chalcopyrite silver indium telluride by r²SCAN → unit-cell edge length a 6.519 Å, cell parameter along the c axis 12.82 Å; vs experimental value: a = 6.467, c = 12.633 Å (diffraction)
intermetallic Y3Pd2Zn (P-3m1), (10-10)-oriented surface, 4.3 Å film by PBEsol → density of electronic states g(E) within roughly 0.2 eV on either side of the Fermi level 0.860 states/eV per atom